Simulation summary

HSE06 run on Ca₂VN₃ (C2/c) finished: calculated band gap = 2.75 eV
HSE06 run on Cu2SnSe2S (Cmc21) finished: calculated band gap = 0.44 eV
HSE06 run on BiIn₃Te₂ (I4/mmm) finished: calculated band gap = 0.00 eV
HSE06 run on Ca2PbGeN4 (Pmn21) finished: calculated band gap = 1.36 eV
HSE06 run on Ag₂CdSiTe₂Se₂ (P1) finished: calculated band gap = 1.54 eV
r²SCAN0 run on CaCdO2 (P4/mmm) finished: calculated band gap = 2.95 eV; vs observed: Cd0.5Ca0.5O (alloy, Fm-3m): optical gap 2.83 eV
r2SCAN run on SrLu₂O₄ (Cmcm) finished: calculated band gap = 3.45 eV
HSE06 run on InAl2N3 (P63mc) finished: calculated band gap = 2.47 eV
PBE0 run on Ba₆HfO₈ (Fm3̄m) finished: calculated band gap = 4.57 eV
r2SCAN run on GaOF (Pmn2₁) finished: calculated band gap = 2.94 eV
HSE06 run on Sr3SbN (P63/mmc) finished: calculated band gap = 1.52 eV; vs observed: Sr3SbN (Pm-3m): band gap 1.15 eV (powder, diffuse reflectance)
HSE06 run on Al₃BN₄ (Cm) finished: calculated band gap = 5.29 eV
PBE0 run on TiVO₄ (C222₁) finished: calculated band gap = 3.00 eV
r²SCAN0 run on Ruddlesden-Popper Ba₂ZrO₄ (I4/mmm) finished: calculated band gap = 5.78 eV
HSE06 run on ordered Ge₀.₅Si₀.₅O₂ (I4̄) finished: calculated band gap = 6.80 eV
r2SCAN run on In₂GaAs₃ (I4̄m2) finished: calculated band gap = 0.20 eV